DFT results

MoRu2Al in Fm-3m, cubic was studied in PBE, where its ρ_calc equals 9.444 g/cm^3, its average nearest-neighbor distance ⟨dNN⟩ equals 2.648 Å, its cell parameter a equals 6.115 Å and its average of the 8 shortest interatomic distances from the Mo site equals 2.648 Å.

Within PBE, cubic perovskite CaHfO3 in Pm-3m is found to have a ρ_calc of 6.412 g/cm^3, an average nearest-neighbor distance ⟨dNN⟩ of 2.221 Å, a cell parameter a of 4.102 Å and an average of the 6 shortest interatomic distances from the Hf site of 2.051 Å.

Mn3HgSTe3 in P3m1, trigonal was studied in PBEsol, where its ρ_calc equals 5.644 g/cm^3, its average nearest-neighbor distance ⟨dNN⟩ equals 2.589 Å, its cell parameter a equals 4.340 Å, its lattice constant c equals 14.07 Å and its average of the 4 shortest interatomic distances from the Mn site equals 2.623 Å.

Within rev-vdW-DF2, SnPb4SeTe4 in R3m, rhombohedral is found to have a ρ_calc of 7.731 g/cm^3, an average nearest-neighbor distance ⟨dNN⟩ of 3.189 Å, a cell parameter a of 4.536 Å, a lattice constant c of 55.58 Å and an average of the 6 shortest interatomic distances from the Pb site of 3.230 Å.

Within rVV10, TaMoSTe3 in P3m1, trigonal is found to have a ρ_calc of 7.581 g/cm^3, an average nearest-neighbor distance ⟨dNN⟩ of 2.707 Å, a cell parameter a of 3.570 Å, a lattice constant c of 13.73 Å and an average of the 6 shortest interatomic distances from the Ta site of 2.815 Å.

Within PBEsol, Ba2TiMnO6 in Fm-3m (remark: not the ground state) is found to have a ρ_calc of 6.496 g/cm^3, an average nearest-neighbor distance ⟨dNN⟩ of 2.109 Å, a cell parameter a of 7.852 Å and an average of the 12 shortest interatomic distances from the Ba site of 2.776 Å.

Ge3Sn in R3m, rhombohedral was studied in PBE, where its ρ_calc equals 5.184 g/cm^3, its average nearest-neighbor distance ⟨dNN⟩ equals 2.548 Å, its cell parameter a equals 4.237 Å, its lattice constant c equals 20.80 Å and its average of the 4 shortest interatomic distances from the Sn site equals 2.646 Å.

YScB2S6 in R-3, rhombohedral was studied in r2SCAN, where its ρ_calc equals 2.803 g/cm^3, its average nearest-neighbor distance ⟨dNN⟩ equals 1.987 Å, its cell parameter a equals 6.068 Å, its lattice constant c equals 19.39 Å and its average of the 6 shortest interatomic distances from the Y site equals 2.759 Å.

Within PBEsol, InAlN2 in P3m1 is found to have a ρ_calc of 5.461 g/cm^3, an average nearest-neighbor distance ⟨dNN⟩ of 1.963 Å, a cell parameter a of 3.311 Å, a lattice constant c of 21.75 Å and an average of the 4 shortest interatomic distances from the In site of 2.113 Å.

Within PBEsol, GeYInSe4 in I-4m2, tetragonal is found to have a ρ_calc of 5.700 g/cm^3, an average nearest-neighbor distance ⟨dNN⟩ of 2.764 Å, a cell parameter a of 5.596 Å, a lattice constant c of 11.02 Å and an average of the 6 shortest interatomic distances from the Y site of 2.813 Å.

Within PBEsol, bcc aluminum is found to have a ρ_calc of 2.702 g/cm^3, an average nearest-neighbor distance ⟨dNN⟩ of 2.782 Å, a cell parameter a of 3.213 Å and a minimum distance from Al to any other atom of 2.782 Å. Measurements on Al (Fm-3m) find a density of 2.6989 g/cm³ (293 K, 99.996% purity).

Bi2TaPO8 in Cm, monoclinic was studied in PBE, where its ρ_calc equals 8.323 g/cm^3, its average nearest-neighbor distance ⟨dNN⟩ equals 1.885 Å, its cell parameter a equals 14.37 Å, its cell length b equals 3.895 Å, its lattice constant c equals 5.429 Å and its conventional unit cell angle β equals 95.44 °.

Within PBEsol, SnCSi in C2/m, monoclinic is found to have a ρ_calc of 5.173 g/cm^3, an average nearest-neighbor distance ⟨dNN⟩ of 1.896 Å, a cell parameter a of 11.81 Å, a cell length b of 3.621 Å, a lattice constant c of 5.310 Å and a conventional unit cell angle β of 116.2 °.

NaLiNi4O6 in P-3m1, trigonal was studied in PBE, where its ρ_calc equals 5.347 g/cm^3, its average nearest-neighbor distance ⟨dNN⟩ equals 2.043 Å, its cell parameter a equals 2.950 Å, its lattice constant c equals 14.86 Å and its average of the 6 shortest interatomic distances from the Ni site equals 2.044 Å.

Within PBEsol, TlBPAs in R3m, rhombohedral is found to have a ρ_calc of 6.761 g/cm^3, an average nearest-neighbor distance ⟨dNN⟩ of 2.149 Å, a cell parameter a of 3.746 Å, a lattice constant c of 19.47 Å and an average of the 4 shortest interatomic distances from the Tl site of 2.553 Å.

orthorhombic magnesium germanium nitride in Pna21, orthorhombic was studied in PBEsol, where its ρ_calc equals 4.406 g/cm^3, its average nearest-neighbor distance ⟨dNN⟩ equals 1.913 Å, its cell parameter a equals 5.499 Å, its cell length b equals 6.620 Å, its lattice constant c equals 5.175 Å and its average of the 4 shortest interatomic distances from the Ge site equals 1.868 Å. In the lab, MgGeN2 (Pna21) shows a density of 4.41 g/cm³ (X-ray density, X-ray powder diffraction) and a = 5.502, b = 6.625, c = 5.184 Å (293 K, powder XRD, on the paper's own axes).

PZT 50/50 (Pb2ZrTiO6) in R3m, rhombohedral was studied in PBEsol, where its ρ_calc equals 8.109 g/cm^3, its average nearest-neighbor distance ⟨dNN⟩ equals 2.050 Å, its cell parameter a equals 5.703 Å, its lattice constant c equals 14.16 Å and its minimum distance from Pb to any other atom equals 2.443 Å.

Within PBEsol, NbW in R-3m, rhombohedral is found to have a ρ_calc of 13.58 g/cm^3, an average nearest-neighbor distance ⟨dNN⟩ of 2.743 Å, a cell parameter a of 3.047 Å, a lattice constant c of 12.63 Å and an average of the 6 shortest interatomic distances from the W site of 2.743 Å.

Nb2W2CN3 in Cmmm was studied in PBEsol, where its ρ_calc equals 12.15 g/cm^3, its average nearest-neighbor distance ⟨dNN⟩ equals 2.142 Å, its cell parameter a equals 6.144 Å, its cell length b equals 8.706 Å, its lattice constant c equals 3.106 Å and its average of the 6 shortest interatomic distances from the W site equals 2.184 Å.

AuGaSe2 in C2/m, monoclinic was studied in PBE, where its ρ_calc equals 8.469 g/cm^3, its average nearest-neighbor distance ⟨dNN⟩ equals 2.670 Å, its cell parameter a equals 6.736 Å, its cell length b equals 3.875 Å, its lattice constant c equals 6.855 Å and its conventional unit cell angle β equals 111.5 °.

ZrTa3Si4 in Pmm2, orthorhombic was studied in PBEsol, where its ρ_calc equals 9.596 g/cm^3, its average nearest-neighbor distance ⟨dNN⟩ equals 2.642 Å, its cell parameter a equals 3.386 Å, its cell length b equals 7.892 Å, its lattice constant c equals 4.834 Å and its mean distance between the Ta site and its first-shell neighbors equals 2.851 Å.

Within PBEsol, zinc-blende ZnSe in F-43m (-1.5% biaxial strain in the (110) plane) is found to have a ρ_calc of 5.448 g/cm^3, an average nearest-neighbor distance ⟨dNN⟩ of 2.421 Å, a smallest first-neighbour distance of selenium of 2.421 Å, a maximum first-shell Se–neighbour separation r_max of 2.433 Å and a perpendicular strain ε⊥ along the (110) normal of 1.211 %. Measurements on unstrained ZnSe (zincblende, F-43m) find a density of 5.27 g/cm³.

Ta2W2S7Se in P3m1, trigonal was studied in PBE+D3(BJ), where its ρ_calc equals 7.769 g/cm^3, its average nearest-neighbor distance ⟨dNN⟩ equals 2.448 Å, its cell parameter a equals 3.243 Å, its lattice constant c equals 24.24 Å and its average of the 6 shortest interatomic distances from the W site equals 2.451 Å.

Within PBEsol, In3N2P in P3m1 is found to have a ρ_calc of 6.062 g/cm^3, an average nearest-neighbor distance ⟨dNN⟩ of 2.222 Å, a cell parameter a of 3.710 Å, a lattice constant c of 18.54 Å and a mean distance between the In site and its first-shell neighbors of 2.210 Å.